{"formula": "monoclinic SnSiO₄", "sg": "C2", "xc": "PBEsol", "calculated lowest direct band-gap energy E_dir [eV]": 2.852}
{"formula": "SrMgI4", "sg": "R-3m", "xc": "LDA", "calculated lowest direct band-gap energy E_dir [eV]": 2.025}
{"formula": "trigonal HfZr₂O₆", "sg": "P3̄m1", "case": "at 4 GPa", "xc": "HSE06@PBE", "calculated lowest direct band-gap energy E_dir [eV]": 5.600}
{"formula": "Pb5HgS3Te3", "sg": "P3m1", "xc": "PBE", "remark": "doubtful: the gap is so narrow that the bands may be crossed or inverted", "calculated lowest direct band-gap energy E_dir [eV]": 0.629}
{"formula": "orthorhombic perovskite BaTiO₃", "case": "+3% uniaxial strain along [010], other dimensions held", "experimental value": "unstrained BaTiO3 (P4mm): smallest direct gap = 3.05 eV (298 K, optical absorption)", "xc": "PBE", "calculated lowest direct band-gap energy E_dir [eV]": 2.986}
{"formula": "HfO2", "sg": "P42/nmc", "case": "+4.5% biaxial strain in the (001) plane, other dimensions held", "experimental value": "unstrained HfO2 (monoclinic, P21/c): smallest direct gap = 5.61 eV (powder, 300 K, diffuse reflectance)", "xc": "HSE06@PBE", "calculated lowest direct band-gap energy E_dir [eV]": 5.891}
{"formula": "monoclinic LiCuO", "sg": "C2/c", "case": "at 2.5 GPa", "xc": "r²SCAN", "calculated lowest direct band-gap energy E_dir [eV]": 0.479}
{"formula": "monoclinic GaAlS₃", "sg": "Cc", "case": "-1.5% biaxial strain in the (001) plane", "xc": "r²SCAN", "calculated lowest direct band-gap energy E_dir [eV]": 2.812}
{"formula": "monoclinic CuScW₂O₈", "sg": "P2", "xc": "r²SCAN", "calculated lowest direct band-gap energy E_dir [eV]": 1.056}
{"formula": "monoclinic Sn₂Ge₂SeTe₃", "sg": "Pm", "case": "+1% biaxial strain in the (001) plane", "xc": "GW (G₀W₀@PBE)", "calculated lowest direct band-gap energy E_dir [eV]": 0.800}
{"formula": "AlBN2", "sg": "P-3m1", "xc": "LDA", "calculated lowest direct band-gap energy E_dir [eV]": 1.776}
{"formula": "NaBiZrTiO6", "sg": "Cm", "xc": "PBE0", "calculated lowest direct band-gap energy E_dir [eV]": 5.145}